DFT results

[HSE] Au3ScLuLa in I4/mmm: formation enthalpy = -0.83 eV atom⁻¹
[rMS-RPBEl] NbTa2Si2 in P4/mbm: formation enthalpy = -0.55 eV atom⁻¹
[GGA-PBEsol] RaSe2 in C2/c: formation enthalpy = -1.31 eV atom⁻¹
[PET-OMat-S (machine-learned potential)] ScLaSi2 in Amm2: formation enthalpy = -0.68 eV atom⁻¹
[vdW-DF3-opt1] Cu6ZrSc in P4/mmm (remark: doubtful: it includes the strain energy of another functional's geometry): formation enthalpy = 0.03 eV atom⁻¹
[GGA-PBEsol] trigonal NbLiO3: formation enthalpy = -2.63 eV atom⁻¹ [measured: formation enthalpy = -1342 kJ/mol (rhombohedral, powder, 298 K, oxide melt solution calorimetry with thermochemical cycle)]
[WC] MoTi3C3N in Amm2 (remark: doubtful: it includes the strain energy of another functional's geometry): formation enthalpy = -1.08 eV atom⁻¹
[HSE] CrYF6 in Fm-3m (remark: doubtful: it includes the strain energy of another functional's geometry): formation enthalpy = -3.71 eV atom⁻¹
[HSE] Ca2SbH in P4/nmm (remark: doubtful: it includes the strain energy of another functional's geometry): formation enthalpy = -0.97 eV atom⁻¹
[PET-OMAD-S (machine-learned potential)] Li2ZnCdIn2Se6 in P1: formation enthalpy = -0.75 eV atom⁻¹
[SCAN+rVV10] Nb2TaB6 in R-3m: formation enthalpy = -0.69 eV atom⁻¹
[RPA@r2SCAN] Ni2VSi3 in P-4m2: formation enthalpy = -0.25 eV atom⁻¹
[HSE] Ga2ZnIr3 in P4/mmm: formation enthalpy = -0.55 eV atom⁻¹
[MACE-MPA-0 (machine-learned potential)] AgCuAsO4 in I-4: formation enthalpy = -0.92 eV atom⁻¹
[r²SCAN] KScS2 in R-3m: formation enthalpy = -2.04 eV atom⁻¹
[LDA] Ni6ZrHf2Sc3 in C2/m (remark: doubtful: it includes the strain energy of another functional's geometry): formation enthalpy = -0.45 eV atom⁻¹